Q: What does r2SCAN+U give for MgCoO3 in P-1, no. 2?
A: The largest magnetic moment from the spin density integrated over an atomic sphere is 0.93 μB.

Task: estimate the r2SCAN result for Ba2ZnSbO6 in R-3m, no. 166.
Answer: largest magnetic moment from the spin density integrated over an atomic sphere 0.24 μB

Task: estimate the r2SCAN result for SrFe4Ge6 in I-42m.
Answer: largest magnetic moment from the spin density integrated over an atomic sphere 1.96 μB and ΔE (lowest non-altermagnetic order minus lowest altermagnetic order) -38 meV per magnetic atom

Q: What does r2SCAN+U give for MgTi2VO6 in R3, no. 146?
A: The largest magnetic moment from the spin density integrated over an atomic sphere is 2.02 μB.

Q: What does r2SCAN give for La2Cr2C2N in C2/m, no. 12?
A: The largest magnetic moment from the spin density integrated over an atomic sphere is 1.07 μB.

Task: estimate the r2SCAN result for GaCrS3 in Pnma.
Answer: largest magnetic moment from the spin density integrated over an atomic sphere 2.78 μB, avg. spin splitting (VBM − 1 eV to VBM) 0.011 eV, mean spin-splitting energy over the first 1 eV of the unoccupied bands 0.009 eV and ΔE (lowest non-altermagnetic order minus lowest altermagnetic order) 2.8 meV per magnetic atom

Q: What does r2SCAN+U give for Ra2UO4 in Pbam?
A: The largest magnetic moment from the spin density integrated over an atomic sphere is 1.62 μB and the ΔE (lowest non-altermagnetic order minus lowest altermagnetic order) is -0.5 meV per magnetic atom.

Task: estimate the r2SCAN result for Ti6RhPd in Cmmm, no. 65.
Answer: largest magnetic moment from the spin density integrated over an atomic sphere 1.17 μB

Q: What does r2SCAN+U give for CaLaFeTaO6 in Pc, no. 7?
A: The largest magnetic moment from the spin density integrated over an atomic sphere is 3.45 μB and the ΔE (lowest non-altermagnetic order minus lowest altermagnetic order) is -3.4 meV per magnetic atom.

Task: estimate the r2SCAN+U+rVV10 result for C3H9Cl3MnN2O2 in Pca21, no. 29.
Answer: largest magnetic moment from the spin density integrated over an atomic sphere 4.27 μB, avg. spin splitting (VBM − 1 eV to VBM) 0.002 eV, mean spin-splitting energy over the first 1 eV of the unoccupied bands 0.004 eV and ΔE (lowest non-altermagnetic order minus lowest altermagnetic order) 0.0 meV per magnetic atom

Task: estimate the r2SCAN+rVV10 result for C6H6Cl2FeN2S2 in C2/c, no. 15.
Answer: largest magnetic moment from the spin density integrated over an atomic sphere 3.44 μB

Task: estimate the r2SCAN+rVV10 result for Rb2Cu2PaSe4 in C2/m, no. 12.
Answer: largest magnetic moment from the spin density integrated over an atomic sphere 0.98 μB

Task: estimate the r2SCAN result for GdPS4 in I41/acd, no. 142.
Answer: largest magnetic moment from the spin density integrated over an atomic sphere 6.99 μB and ΔE (lowest non-altermagnetic order minus lowest altermagnetic order) -0.7 meV per magnetic atom

Task: estimate the r2SCAN+U result for CuMg3O4 in Cmmm.
Answer: largest magnetic moment from the spin density integrated over an atomic sphere 0.71 μB

Q: What does r2SCAN give for MgScCrS4 in Imma, no. 74?
A: The largest magnetic moment from the spin density integrated over an atomic sphere is 2.79 μB and the ΔE (lowest non-altermagnetic order minus lowest altermagnetic order) is -26 meV per magnetic atom.

Task: estimate the r2SCAN result for Ba2LaCu3O7 in Pmmm, no. 47.
Answer: largest magnetic moment from the spin density integrated over an atomic sphere 0.43 μB

Task: estimate the r2SCAN result for MgFe2Pt9 in P4/mmm, no. 123.
Answer: largest magnetic moment from the spin density integrated over an atomic sphere 3.59 μB

Q: What does r2SCAN+U give for CoPO4 in Pna21, no. 33?
A: The largest magnetic moment from the spin density integrated over an atomic sphere is 2.90 μB, the avg. spin splitting (VBM − 1 eV to VBM) is 0.014 eV, the mean spin-splitting energy over the first 1 eV of the unoccupied bands is 0.003 eV and the ΔE (lowest non-altermagnetic order minus lowest altermagnetic order) is 5.8 meV per magnetic atom.
As measured, CoPO4 (Pnma) has an ordered moment of 3.1 μB (for Co, neutron powder diffraction).

Q: What does r2SCAN give for Ta4Nb3Co6 in R-3m, no. 166?
A: The largest magnetic moment from the spin density integrated over an atomic sphere is 1.06 μB.

Task: estimate the r2SCAN result for Mn2Ga in Pnma.
Answer: largest magnetic moment from the spin density integrated over an atomic sphere 3.61 μB, avg. spin splitting (VBM − 1 eV to VBM) 0.061 eV, mean spin-splitting energy over the first 1 eV of the unoccupied bands 0.067 eV, maximum current spin polarization 12 % and ΔE (lowest non-altermagnetic order minus lowest altermagnetic order) 6.1 meV per magnetic atom

Task: estimate the r2SCAN result for CrPd12In3 in P4/mmm, no. 123.
Answer: largest magnetic moment from the spin density integrated over an atomic sphere 3.33 μB

Task: estimate the r2SCAN result for Ti5In6 in Immm, no. 71.
Answer: largest magnetic moment from the spin density integrated over an atomic sphere 1.07 μB

Task: estimate the r2SCAN result for Y4ZnAl in P4/mmm.
Answer: largest magnetic moment from the spin density integrated over an atomic sphere 0.15 μB

Task: estimate the r2SCAN+U result for CaYFe2O6 in Pmn21, no. 31.
Answer: largest magnetic moment from the spin density integrated over an atomic sphere 3.86 μB, avg. spin splitting (VBM − 1 eV to VBM) 0.066 eV and mean spin-splitting energy over the first 1 eV of the unoccupied bands 0.15 eV

Q: What does r2SCAN+rVV10 give for K4Np3ZrS8 in R-3m?
A: The largest magnetic moment from the spin density integrated over an atomic sphere is 3.64 μB.

Q: What does r2SCAN give for Hf5Co4In in P4/mmm, no. 123?
A: The largest magnetic moment from the spin density integrated over an atomic sphere is 1.48 μB.

Q: What does r2SCAN give for Nb4MoFe in P4/mmm, no. 123?
A: The largest magnetic moment from the spin density integrated over an atomic sphere is 2.01 μB.

Q: What does r2SCAN give for Bi2MnPtO8 in Cmmm?
A: The largest magnetic moment from the spin density integrated over an atomic sphere is 2.94 μB.

Task: estimate the r2SCAN result for MnFe2 in Cmcm, no. 63.
Answer: largest magnetic moment from the spin density integrated over an atomic sphere 3.51 μB

Task: estimate the r2SCAN+U result for FrCoTiOF5 in Imma, no. 74.
Answer: largest magnetic moment from the spin density integrated over an atomic sphere 2.63 μB and ΔE (lowest non-altermagnetic order minus lowest altermagnetic order) -0.4 meV per magnetic atom

Task: estimate the r2SCAN result for MnCoZn2 in I4/mmm, no. 139.
Answer: largest magnetic moment from the spin density integrated over an atomic sphere 3.38 μB

Task: estimate the r2SCAN result for Ti3MoSn2 in Cmmm.
Answer: largest magnetic moment from the spin density integrated over an atomic sphere 0.35 μB